Calculated properties

| Crystal | Symmetry | System | experimental value | Method | Remark | Result |
|---|---|---|---|---|---|---|
| rhombohedral MoF3 | R-3c, No. 167 | - | - | r²SCAN+U | - | bulk elastic modulus 26 GPa |
| orthorhombic PrCuZn | Pnma, No. 62 | - | - | DFT-r2SCAN | - | 300 K resistivity of 8-nm-wide square nanowires from r2SCAN, corrected for spin-orbit interaction where applicable 89.7 μΩ cm; Drude momentum relaxation time of electrons at 300 K in r2SCAN, with any spin-orbit coupling correction included 6.6 fs; Ziman resistivity ρe-ph at T = 77 K (r²SCAN plus SOC correction, if any) 15.79 μΩ cm; plasma energy ħω_p calculated with r2SCAN, including any SOC shift 3.14 eV; phonon-limited TCR at 300 K (r2SCAN, including any SOC correction) 0.344 % per K; maximum-to-minimum directional resistivity ratio 1.25 |
| orthorhombic Pd2In | Pnma, No. 62 | - | - | DFT-r2SCAN | - | bulk elastic modulus 147 GPa |
| rhombohedral ZnSnF6 | R-3, No. 148 | - | volume 13.55 Å³/atom (diffraction) | r²SCAN+U | - | atomic volume 13.3 Å³ per atom |
| YAlO3 perovskite | - | - | static permittivity 15.7 (at 10 GHz) | DFT-r2SCAN | - | static relative permittivity 16.8 |
| orthorhombic NiIrP | Pnma, No. 62 | (001) slab, no spin | - | DFT-r2SCAN | perhaps lowered by a distortion | surface energy per unit area 1.60 J m⁻² |
| Ca3In2O6 | Pmc21 | - | - | r²SCAN+U | - | shear modulus G 60 GPa; Young's modulus E 156 GPa |
| trigonal La4Sb2I3 | P-3m1, No. 164 | - | - | r²SCAN+rVV10 | - | volumetric mass density 5.86 g/cc; formation energy ΔEcp relative to the most competing phases 9 meV atom⁻¹; cohesive energy of the solid 4.53 eV atom⁻¹; DOS at EF 0.52 per eV per atom |